Computed values

alpha-NiS (P6_3/mmc), -1% uniaxial strain along [1-100] / SevenNet-l3i5 (machine-learned potential) (remark: without LO-TO splitting) / maximum zone-center phonon frequency (no LO-TO splitting): 300 1/cm [experiment: unstrained NiS (R3m): highest zone-centre phonon = 370 cm⁻¹ (Raman)]